DFT results

cuprite (dicopper oxide), (111)-oriented surface, 5.0 Å film by DFT (PBE) → ionization potential (IP) 5.22 eV [experiment: ionisation energy 5.78 eV ((111) face, 90 K, 6 eV laser photoemission)]